formula & symmetry & system & functional & result & measured \\
\hline
Al$_{5}$Ta$_{3}$ & Pmmm & +1% (001) biaxial strain & LAK & density of states within about 0.2 eV of the Fermi level 0.449 states/eV per atom & - \\
manganese silicon nitride & Pna2$_{1}$ & +0.5% (010) biaxial strain & LAK & largest spin moment on one atom 4.296 μB & - \\
Hf3SiO8 & C2/m & +1% biaxial strain in the (010) plane & HSE06@PBE & calculated band gap 4.5 eV & - \\
rock-salt thallium bromide & - & - & MACE-MPA-0 (machine-learned potential) & volume 39 Å³ per atom & TlBr (Pm-3m): volume 31.52 Å³/atom (diffraction) \\
Ga$_{4}$TiBa & P6/mmm & - & DFT (PBEsol) & density 6.093 g/cm³; mean distance from the Ba site to its 12 nearest neighbours 3.484 Å & - \\
anatase titanium dioxide & - & - & DFT (PBEsol) & static dielectric constant 49 & static permittivity 31 (anatase) \\
W$_{2}$CuLi$_{2}$O$_{8}$ & P$\bar{1}$ & uniaxially strained by +3% along [100] & DFT (LDA) & largest spin moment on one atom 0.575 μB & W2CuLi2O8 (P-1): ordered moment 0.65 μB (for Cu, at 1.5 K, by neutron diffraction, on a polycrystal) \\
h-BN & P63/mmc & +3.6% uniaxial strain along [1-100], other dimensions held & LDA (VWN) & calculated band gap 3.2 eV & unstrained BN (hexagonal, P63/mmc): band gap 6.4 eV (approximate) \\